M06-SX predicts that Zr₂ZnGa₃ (R3̄m, rhombohedral) has a DOS within ~0.4 eV of E_F of 0.307 states/eV per atom.
SOGGA gives a substitutional lutetium impurity at the scandium site (Lu_Sc) in ScZrSnC (P3̄m1, trigonal) (1 in 8) a DOS within ~0.4 eV of E_F of 0.386 states/eV per atom.
WC gives neutral hydrogen at an interstitial site (Hᵢ) in CaSc₂Pd₂ (P4/mbm, tetragonal) (30-atom cell) a DOS within ~0.4 eV of E_F of 0.817 states/eV per atom.
PBEsol predicts that ordered YAs₀.₂₅Sb₀.₇₅ (Cmmm, orthorhombic) has a DOS within ~0.4 eV of E_F of 0.167 states/eV per atom.
LDA (VWN) gives Na3SmBr6 (R-3) a DOS within ~0.4 eV of E_F of 0.867 states/eV per atom, a spin polarisation of the electronic states near the Fermi level of 98.03 % and a maximum spin magnetic moment on a single atom of 5.253 μB.
r2SCAN+rVV10 gives a neutral Bi interstitial in Ca2Zn2Bi3 (P-1) (28-atom cell) a DOS within ~0.4 eV of E_F of 0.213 states/eV per atom.
rev-vdW-DF2 gives Ga substituting for Zn in ZnC (P63/mmc) (6.25% Ga) a DOS within ~0.4 eV of E_F of 0.146 states/eV per atom.
vdW-DF3-opt2 gives Hf₃Zr₃GaBi₂ (P6̄2m, hexagonal) a DOS within ~0.4 eV of E_F of 0.450 states/eV per atom.
rMS-RPBEl gives Ti₂NbVSi₄ (Pmmm, orthorhombic) a DOS within ~0.4 eV of E_F of 0.543 states/eV per atom.
N12 predicts that CuRh2O4 (Fd-3m) has a DOS within ~0.4 eV of E_F of 0.911 states/eV per atom, a spin polarisation of the electronic states near the Fermi level of -18.58 % and a maximum spin magnetic moment on a single atom of 0.220 μB. In experiments on CuRh2O4 (I41/amd), the ordered moment is 0.56 μB (for Cu, reduced by quantum fluctuations, at 4 K, by neutron diffraction, on a powder).
optB86b-vdW gives a substitutional bromine impurity at the oxygen site (Br_O) in α-tin monoxide (1 in 16) a DOS within ~0.4 eV of E_F of 0.119 states/eV per atom.
PBEsol gives the neutral zinc vacancy (V_Zn) (4-fold site) in La₂Cu₄Zn₃Ga (P4̄m2, tetragonal) (30-atom cell) a DOS within ~0.4 eV of E_F of 0.660 states/eV per atom.
PBEsol gives Ba₂YAg₃Bi₄ (P4̄m2, tetragonal) a DOS within ~0.4 eV of E_F of 0.442 states/eV per atom.
r2SCAN predicts that a substitutional platinum impurity at the indium site (Pt_In) in B1 indium arsenide (1 in 16) has a DOS within ~0.4 eV of E_F of 0.465 states/eV per atom.
r2SCAN gives Pd₆NiCu (P4/mmm, tetragonal) (remark: doubtful: the run may have ended in a false, metastable or unconverged electronic or spin state) a DOS within ~0.4 eV of E_F of 1.085 states/eV per atom, a spin polarisation of the electronic states near the Fermi level of -37.58 % and a maximum spin magnetic moment on a single atom of 1.081 μB.
r2SCAN gives a substitutional tin impurity at the indium site (Sn_In) in Sc₂InC (R3̄m, rhombohedral) (1 in 7) a DOS within ~0.4 eV of E_F of 0.408 states/eV per atom.
PBEsol gives BaCu (R3̄m, rhombohedral) (remark: doubtful: the average over energy may be far from the value at the Fermi level itself, and can even change the other way) a DOS within ~0.4 eV of E_F of 0.770 states/eV per atom.
HSE06 gives a neutral Cu vacancy (11-fold site) in Ni2Cu7 (P-62m) (27-atom cell) a DOS within ~0.4 eV of E_F of 0.317 states/eV per atom.
vdW-DF3-opt2 gives a substitutional tantalum impurity at the niobium site (Ta_Nb) in a sheet of HfNb₂Se₆ (1 in 6) (remark: doubtful: the cells may differ in a second way, such as a distortion that only some of them made, so their differences needn't come from the stated change) a DOS within ~0.4 eV of E_F of 0.362 states/eV per atom.
PBEsol predicts that Hg substituting for Al in Au5Ag5Al2 (C2/m) (1 in 6) has a DOS within ~0.4 eV of E_F of 0.274 states/eV per atom.
r2SCAN gives a substitutional cadmium impurity at the copper site (Cd_Cu) in CoAu₂CuSn₄ (P2/m, monoclinic) (1 in 4) a DOS within ~0.4 eV of E_F of 0.470 states/eV per atom.
HSE12 gives ScNi2Zn (P4/mmm) a DOS within ~0.4 eV of E_F of 0.223 states/eV per atom.
LDA predicts that neutral boron at an interstitial site (Bᵢ) in Ni₅Si (Pmmn, orthorhombic) (24-atom cell) has a DOS within ~0.4 eV of E_F of 1.006 states/eV per atom, a net spin magnetisation per cell of 0.000 μB and a maximum spin magnetic moment on a single atom of 0.000 μB.
OFR2 gives TiNb₂Zn₆ (P6/mmm, hexagonal) a DOS within ~0.4 eV of E_F of 0.575 states/eV per atom.